Calculated properties

K1 S2 Y1 [P-3m1, no. 164], at the lattice parameters of KBiS2 by HSE06 → theoretical direct band gap 4.186 eV
orthorhombic MgGeN2 [Pna21] by HSE06 → theoretical direct band gap 4.173 eV [experimental value: MgGeN2 (Pna21): band gap 4.28 eV (film, optical transmittance)]